| Formula | Space group | Case | experimental value | Theory | Remark | Result |
|---|---|---|---|---|---|---|
| Hf₅Nb₃C₈ | P4/mmm, no. 123 | - | - | GGA-PBEsol | - | a 3.214 angstrom; unit-cell edge length c 18.18 angstrom; crystallographic density Dx 11.21 g cm⁻³; mean nearest-neighbour (NN) spacing 2.245 angstrom; shortest bond length from Nb to its first coordination sphere 2.208 angstrom; distance from Nb to its farthest first-shell neighbor 2.273 angstrom |
| GeBi₂Se₄ | R-3m, no. 166 | - | - | rev-vdW-DF2 | doubtful | a 3.936 angstrom; unit-cell edge length c 40.18 angstrom |
| NaH₂As₃O₉ | P-1, no. 2 | ε_biax = -0.5% in the (001) plane | NaH2As3O9 (P-1): a = 7.167, b = 7.575, c = 7.85 Å (diffraction structure determination, on the paper's own axes) | GGA-PBEsol | - | a 7.211 angstrom; lattice constant b 7.523 angstrom; unit-cell edge length c 7.958 angstrom; crystallographic density Dx 3.742 g cm⁻³; mean nearest-neighbour (NN) spacing 1.560 angstrom; shortest bond length from O to its first coordination sphere 1.014 angstrom |
| Na₂MgZnAs₂ | P-4m2, no. 115 | ε_biax = +1% in the (001) plane | - | GGA-PBEsol | - | a 4.264 angstrom; unit-cell edge length c 7.068 angstrom; crystallographic density Dx 3.688 g cm⁻³; mean nearest-neighbour (NN) spacing 2.753 angstrom; shortest bond length from Zn to its first coordination sphere 2.632 angstrom; distance from Zn to its farthest first-shell neighbor 2.632 angstrom |
| Sc₂O₃ | R-3c, no. 167 | uniaxial strain ε = -1% along [0001] | unstrained Sc2O3 (Ia-3): density 3.86 g/cm³ (calculated theoretical (pore-free) density) | GGA-PBEsol | - | a 5.335 angstrom; unit-cell edge length c 14.02 angstrom; crystallographic density Dx 3.977 g cm⁻³; mean nearest-neighbour (NN) spacing 2.059 angstrom; shortest bond length from Sc to its first coordination sphere 2.059 angstrom; distance from Sc to its farthest first-shell neighbor 2.183 angstrom |
| A15 V₃Sn | - | - | a = 4.96 Å (beta-W type, polycrystal, X-ray diffraction) | GGA-PBE | - | a 4.966 angstrom; crystallographic density Dx 7.364 g cm⁻³; mean nearest-neighbour (NN) spacing 2.556 angstrom |
| RbSnBr₃ | Pm-3m, no. 221 | ε_biax = +1% in the (111) plane | - | GGA-PBE | - | a 5.893 angstrom; crystallographic density Dx 3.603 g cm⁻³; mean nearest-neighbour (NN) spacing 3.184 angstrom; shortest bond length from Rb to its first coordination sphere 4.134 angstrom; distance from Rb to its farthest first-shell neighbor 4.199 angstrom; strain perpendicular to the (111) plane -1.331 % |
| ReTe₂ | P6₃/mmc, no. 194 | - | ReTe2 (orthorhombic, Pbca): density 9.712 g/cm³ (calculated from lattice constants) | rVV10 | - | a 3.748 angstrom; unit-cell edge length c 13.47 angstrom; crystallographic density Dx 8.948 g cm⁻³; mean nearest-neighbour (NN) spacing 2.736 angstrom; minimum Re–neighbor distance d_min 2.736 angstrom |
| FeSi-type RuSi | P213 | - | a = 4.703 Å (FeSi type), density 8.3 g/cm³ (cubic, T^4) | GGA-PBEsol | - | a 4.690 angstrom; crystallographic density Dx 8.316 g cm⁻³; mean nearest-neighbour (NN) spacing 2.380 angstrom; shortest bond length from Si to its first coordination sphere 2.380 angstrom; distance from Si to its farthest first-shell neighbor 2.913 angstrom |
| wurtzite InP | P63mc | - | InP (F-43m): density 4.81 g/cm³; InP (P63mc): a = 4.142, c = 6.801 Å (nanostructure, X-ray diffraction) | r²SCAN | - | a 4.169 angstrom; unit-cell edge length c 6.843 angstrom; crystallographic density Dx 4.702 g cm⁻³; mean nearest-neighbour (NN) spacing 2.555 angstrom |
| HfO₂ | Pca2₁, no. 29 | uniaxial strain ε = -0.5% along [100] | unstrained HfO2 (phase not stated): density 10.108 g/cm³ (X-ray diffraction) | GGA-PBE | - | a 5.241 angstrom; lattice constant b 5.055 angstrom; unit-cell edge length c 5.083 angstrom; crystallographic density Dx 10.38 g cm⁻³; mean nearest-neighbour (NN) spacing 2.068 angstrom; shortest bond length from Hf to its first coordination sphere 2.040 angstrom |
| ordered MgSe₀.₂₅Te₀.₇₅ | P3m1, no. 156 | ε_biax = +1.5% in the (0001) plane | - | GGA-PBE | - | a 4.589 angstrom; unit-cell edge length c 14.49 angstrom; crystallographic density Dx 3.513 g cm⁻³; mean nearest-neighbour (NN) spacing 2.743 angstrom; shortest bond length from Se to its first coordination sphere 2.589 angstrom; distance from Se to its farthest first-shell neighbor 2.719 angstrom |
| T2-V₅B₂Si | - | - | a = 5.81, c = 10.79 Å (T2, X-ray powder diffraction) | r²SCAN | - | a 5.754 angstrom; unit-cell edge length c 10.70 angstrom; crystallographic density Dx 5.709 g cm⁻³; mean nearest-neighbour (NN) spacing 2.176 angstrom; shortest bond length from V to its first coordination sphere 2.222 angstrom; distance from V to its farthest first-shell neighbor 2.674 angstrom |
| ordered Ge₀.₂Si₀.₈C | R3m, no. 160 | at a pressure of 6 GPa | - | rev-vdW-DF2 | - | a 2.682 angstrom; unit-cell edge length c 50.11 angstrom; crystallographic density Dx 3.910 g cm⁻³; mean nearest-neighbour (NN) spacing 1.872 angstrom; shortest bond length from Ge to its first coordination sphere 2.556 angstrom; distance from Ge to its farthest first-shell neighbor 2.682 angstrom |
| wurtzite-derived ZnSiN₂ | - | ε_biax = -0.5% in the (001) plane | ZnSiN2 (Pna21): a = 5.246, b = 6.28, c = 5.022 Å (powder XRD, on the paper's own axes) | r²SCAN | - | a 5.211 angstrom; lattice constant b 6.226 angstrom; unit-cell edge length c 5.036 angstrom; crystallographic density Dx 4.938 g cm⁻³; mean nearest-neighbour (NN) spacing 1.808 angstrom; shortest bond length from Si to its first coordination sphere 1.732 angstrom |
| ordered Hf₀.₂₅Zr₀.₇₅C | P4/mmm, no. 123 | ε_biax = +0.5% in the (001) plane | - | GGA-PBEsol | - | a 3.308 angstrom; unit-cell edge length c 9.291 angstrom; crystallographic density Dx 8.171 g cm⁻³; mean nearest-neighbour (NN) spacing 2.315 angstrom; shortest bond length from C to its first coordination sphere 2.305 angstrom; distance from C to its farthest first-shell neighbor 2.341 angstrom |